Computed values

Na2Au (I4/mcm) | DFT (PBEsol) | volume per atom 24.6 Å³/atom; vs lab value: volume = 25.31 Å³/atom (diffraction)
AsSeBr (No. 11) | hybrid DFT (HSE06) | theoretical energy gap 1.62 eV